Computed values

Formula & Space group & System & experimental value & Method & Remark & Result \\
\hline
211 MAX phase Nb2AlC & - & - & - & r2SCAN, harmonic & without LO-TO splitting & highest zone-center phonon frequency 634 cm⁻¹ \\
Lu5Ge3 & P63/mcm & - & a = 8.24, c = 6.17 Å (hexagonal) & revPBE+D3 & - & lattice constant a 8.193 Å; lattice constant c 6.089 Å \\
BN & F-43m & - & highest zone-centre phonon = 1055 cm⁻¹ (zinc blende, UV Raman) & HSEsol & without LO-TO splitting & highest zone-center phonon frequency 1094 cm⁻¹ \\
Tl3PS4 & Pnma & - & a = 8.733, b = 10.849, c = 8.959 Å (diffraction, on the paper's own axes) & HSE06+D3 & - & lattice constant a 8.663 Å; lattice constant b 10.637 Å; lattice constant c 8.930 Å \\
rocksalt RbBr & - & - & band gap = 7.4 eV (rocksalt) & r2SCANh & - & computed band gap 5.52 eV \\
CsCl-type TiNi & - & - & formation enthalpy = -15.9 kcal/mol (CsCl type, 298 K) & revPBE & - & formation energy -0.35 eV per atom \\
GdB6 & Pm-3m & - & C44 = 42 GPa (single crystal, 200 K, ultrasonic) & DFT (PBE) & - & elastic constant C33 462 GPa; elastic constant C44 51.6 GPa; elastic constant C66 51.6 GPa \\
KCu3S2 & C2/m & on the r2SCAN structure & band gap = 1.46 eV (powder, UV-vis absorption) & r2SCANh & - & computed band gap 1.43 eV \\
anti-CdI2-type Ta2C & - & - & volume = 13.77 Å³/atom (293 K, diffraction) & vdW-DF-cx & - & volume 13.7 Å³ per atom \\
CeRu2Si2 & I4/mmm & - & volume = 17.15 Å³/atom (diffraction) & revTPSS & - & volume 16.6 Å³ per atom \\
rhombohedral B4C & R-3m & - & - & rev-vdW-DF2 & - & volume 7.4 Å³ per atom \\
PdCrO2 delafossite & - & - & - & revPBE & - & isotropic shear modulus 61.6 GPa; isotropic Young's modulus 163 GPa; isotropic Poisson's ratio 0.326; elastic constant C11 208 GPa; elastic constant C12 87.2 GPa; elastic constant C13 121 GPa \\